Compound; Symmetry; System; observed; Functional; Remark; Result
WC-type NbN; P-6m2; -; "NbN (hexagonal epsilon-NbN, P63/mmc): Poisson's ratio = 0.272 (ceramic, 300 K, ultrasonic interferometry), longitudinal speed of sound = 8.77 km/s (ceramic, 300 K, ultrasonic interferometry), transverse speed of sound = 4.91 km/s (ceramic, 300 K, ultrasonic interferometry); NbN (phase not stated): Debye temperature = 309 K"; DFT (PBE); -; "elastic constant C33 764.9 GPa; elastic constant C44 215.0 GPa; Poisson's ratio (Hill average) 0.223; longitudinal speed of sound in a polycrystal 8.600 km/s; transverse speed of sound in a polycrystal 5.136 km/s; elastic Debye temperature 762.6 K"
Sn3CGe2; P3m1; -; -; DFT (PBE); -; elastic constant C44 29.96 GPa
MgI2; R-3m; -1.6% biaxial strain in the (0001) plane; -; HSE06@PBE; -; calculated band gap 4.09 eV
PtSnS4; C2/m, No. 12; biaxial ε∥ = -1.5%, (001) plane; -; DFT-LDA; -; electron effective mass 0.37 electron masses
SnGeSeTe; R3m; -; -; rVV10; doubtful; hole mass (harmonic mean over directions) 0.221 m_e
Be3CdS2Te2; R3m; -; -; MACE-MPA-0 (machine-learned potential); -; volume 21.7 Å³ per atom
Ti4W2AlSn; R-3m; -; -; SevenNet-l3i5 (machine-learned potential); -; "shear modulus (Hill average) 11.81 GPa; Young's modulus (Hill average) 34.54 GPa; elastic constant C11 193.3 GPa; elastic constant C12 136.4 GPa; elastic constant C13 131.7 GPa; elastic constant C33 180.2 GPa"
ZnCdMg6S8; Cmmm, No. 65; -; -; MACE-MPA-0 (machine-learned potential); -; volume 18.0 Å³ per atom